compound  space group  case  functional  remark  magnetization M [μB/atom]  lab value
Sm2Rh6BC  Fm-3m  -  HSE06  -  0.94  -
Cr-Rh-Cu-Ga compound CrRh$_{4}$CuGa$_{2}$  P4/mmm, No. 123  -  HSE06  -  0.00  -
Y3Fe2Zn  P4/mmm  -  LDA  -  0.29  -
Ta-Ni-Cu compound TaNi$_{2}$Cu  I4/mmm, No. 139  at the lattice parameters of HfNi$_{2}$Cu  LDA  -  0.00  -
hexagonal Mn$_{3}$Sn  P6$_{3}$/mmc, No. 194  -  PBEsol+SOC  -  2.43  -
cerium copper germanide (CeCuGe)  P6$_{3}$/mmc, No. 194  -  PBEsol  -  0.31  saturation moment per atom = 0.4 μB (powder, 4.2 K, magnetization to 35 T extrapolated to zero field)
Ni-Pt-Pd compound Ni$_{2}$PtPd  P4/mmm, No. 123  -  r2SCAN+rVV10  -  0.62  -
KVI3  P63/mmc  -  PBEsol  not the ground state  0.60  -
CdI2-type VI$_{2}$  P$\bar{3}$m1, No. 164  -  BEEF-vdW  -  1.00  -
Hf-Fe compound HfFe$_{5}$  F$\bar{4}$3m, No. 216  at 5 GPa  PBEsol  -  1.61  -
titanium niobium fluoride (TiNbF$_{6}$)  Fm$\bar{3}$m, No. 225  -  PBEsol  -  0.38  -
Cu-Ni compound Cu$_{3}$Ni  Pm$\bar{3}$m, No. 221  at the lattice parameters of Cu$_{3}$Al  rMS-RPBEl  -  0.00  -